La2SnSe4 in C2/m / r2SCAN+rVV10 (remark: without LO-TO splitting) / highest optical phonon frequency at Γ 175 cm-1
BaPtGeO6 in P312 / r2SCAN meta-GGA (remark: without LO-TO splitting) / highest optical phonon frequency at Γ 686 cm-1
PbGa2O4 in Ama2, no. 40 / r2SCAN meta-GGA (remark: without LO-TO splitting) / highest optical phonon frequency at Γ 783 cm-1
Sr2GaGeN in P21/m / r2SCAN meta-GGA (remark: without LO-TO splitting) / highest optical phonon frequency at Γ 633 cm-1
CaBiCuS3 in P21/m, no. 11 / r2SCAN meta-GGA (remark: without LO-TO splitting) / highest optical phonon frequency at Γ 284 cm-1
Sr5(PO4)3F in P63/m / r2SCAN meta-GGA (remark: without LO-TO splitting) / highest optical phonon frequency at Γ 1102 cm-1
C6H12K2MnN8O16 in P-1, no. 2 / r2SCAN+U+rVV10 (remark: without LO-TO splitting) / highest optical phonon frequency at Γ 3742 cm-1
ZnMnF4 in P21/c / r2SCAN+U (remark: without LO-TO splitting) / highest optical phonon frequency at Γ 498 cm-1
spinel CuCr2S4 / r2SCAN meta-GGA (remark: without LO-TO splitting) / highest optical phonon frequency at Γ 384 cm-1
YMoN3 in Ama2 / r2SCAN meta-GGA (remark: without LO-TO splitting) / highest optical phonon frequency at Γ 930 cm-1
TlInSn2Br6 in R3 / r2SCAN+rVV10 (remark: has imaginary modes; without LO-TO splitting) / highest optical phonon frequency at Γ 180 cm-1
Co2GeO4 in R-3m / r2SCAN+U (remark: without LO-TO splitting) / highest optical phonon frequency at Γ 744 cm-1 [experiment: Co2GeO4 (cubic normal spinel, Fd-3m): highest zone-centre phonon 760 cm⁻¹ (ceramic, 300 K, micro-Raman)]
Mg(NO3)2 in Pa-3, no. 205 / r2SCAN meta-GGA (remark: without LO-TO splitting) / highest optical phonon frequency at Γ 1505 cm-1
Ca3V2O7 in Cm / r2SCAN+U (remark: has imaginary modes; without LO-TO splitting) / highest optical phonon frequency at Γ 762 cm-1
FrK4H5 in C2/m, no. 12 / r2SCAN+rVV10 (remark: without LO-TO splitting) / highest optical phonon frequency at Γ 793 cm-1
BaCa2MgTe4 in Cmcm / r2SCAN+rVV10 (remark: has imaginary modes; without LO-TO splitting) / highest optical phonon frequency at Γ 289 cm-1